Computed values

Formula  Symmetry  Case  Functional  Remark  Result  experiment
(331)-oriented InAgCs2Cl6 double perovskite surface  Fm-3m  -  r2SCAN+rVV10  -  surface energy per unit area 0.36 J/m^2  -
TaNBr2  Imm2  -  hybrid DFT (HSE06)  -  computed direct band gap 1.20 eV  -
tetragonal rutile SnO2  -  -  hybrid DFT (HSE06)  -  computed band gap E_g 2.92 eV  band gap 3.7 eV (rutile, 0 K)
Si: the Si(001) surface with 1 C and 2 H added, and 2 Si removed, structure b42968  -  -  Ours   (PBEsol)  -  E − E_initial 0.14 eV  -
AlLiSiO4  I2_12_12_1  -  DFT (r2SCAN)  -  magnetic moment 0.00 Bohr magnetons per atom  -
(001)-oriented PtLa surface  Pmma  -  r2SCAN+rVV10  -  surface energy per unit area 0.91 J/m^2  -
Li-O defect in Al3Ga33N36  -  -  HSE06 multiphonon capture (equal parabolas, linear coupling) plus radiative capture  -  log10 of the capture coefficient for holes -5.93 cm³/s  -
HgSnCl6  R-3  -  r2SCAN+rVV10  -  magnetic moment 0.00 Bohr magnetons per atom  -
Pb2CdO2Cl2  C2/m  -  hybrid DFT (HSE06)  -  computed direct band gap 3.50 eV  -
As2O3  Pna2_1  -  DFT (r2SCAN)  -  clamped-ion permittivity ε_∞ computed with the r2SCAN functional 3.54  -
Th2N2S  P-3m1  -  r2SCAN+rVV10  -  magnetic moment 0.00 Bohr magnetons per atom  -
HfVCrGa4  P4/nmm  interstitial H  DFT (r2SCAN)  -  H binding energy (one added atom) -0.66 eV; relaxation volume of one H interstitial 3.5 Å³; change in total magnetization of the cell upon insertion of one H atom 0.23 μB  -
HF with TFA additive at 210 °C, 15000 Pa  -  -  Ours   (PBE-D3)  the pressure is the additive's, beside 1,000 Pa of HF  nitride-surface TS energy for the helper-assisted pathway -0.64 eV; additive's share of the nitride etching rate 0.99; transition state energy on oxide with the additive 0.03 eV; log10 of the nitride selectivity 5.46  -
(001)-oriented AlLa3CaSi5 surface  Amm2  -  DFT (r2SCAN)  -  surface energy per unit area 0.64 J/m^2  -
CaSiF6  R-3  -  DFT (r2SCAN)  -  ΔH_f -3.77 eV atom⁻¹  CaSiF6 (tetragonal): formation enthalpy -2824 kJ/mol (298.15 K)
WS2 with 10^20.35 tantalum dopant atoms per cubic centimetre, synthesized at 1100 °C with the anion share set to 0.85  -  -  Ours   (r2SCAN)  an upper limit  log10 of the compensating charge density in cm⁻³ 12  -
Zr3CeSb  P4/nmm  -  r2SCAN+rVV10  the magnetic order is undecided  magnetic moment 0.00 Bohr magnetons per atom  -
AlP on SiGe at −2% strain, cation first  -  -  Ours   (PBE)  positive if it keeps its carrier in the second material  valence band offset 1.56 eV; conduction band edge discontinuity at the interface -0.249 eV  -
HO–Si(O)–Si–F dimers  -  -  Quantum ESPRESSO (PBE, equivalent core)  -  Si 2p CLS (left atom) 1.23 eV  -
AlPd2Ac  R-3m  -  DFT (r2SCAN)  -  ΔH_f -0.90 eV atom⁻¹  -
SiO2: α-quartz with 1 F, 2 Ge and 2 O added, and 2 Si removed, in charge state −1, structure 92a6ec  -  -  Ours   (PBEsol)  -  E − E_initial -2.56 eV  -
CsCl-type InPd  -  -  DFT-PBE  -  ρ_calc 10.17 g/cc; decomposition energy (negative if stable) 13 meV/atom; cohesive energy E_c 3.50 eV atom⁻¹; density of states at the Fermi level 0.40 per eV per atom  -
In2BaO4  P2_1/m  -  DD-r2SCANH with spin-orbit coupling  -  computed band gap E_g 4.88 eV  In2BaO4 (monoclinic, P21/c): band gap 2.8 eV (powder, diffuse reflectance)
ZnCdSiS4  I-4  ion: Mn2+  r2SCAN+U, scaled to measurement  -  r2SCAN+U-derived photon energy of Mn(II) emission 2.09 eV  -